{"formula": "carbon diselenide", "sg": "R-3c, No. 167", "xc": "vdW-DF2", "volume [Å³/atom]": 32.8}
{"formula": "NbPt3", "sg": "Pm-3m, No. 221", "case": "-1.5% strain applied along the [001] axis", "xc": "MACE-MPA-0 (machine-learned potential)", "volume [Å³/atom]": 15.9, "observed": "unstrained NbPt3 (P21/m): volume 15.35 Å³/atom (diffraction)"}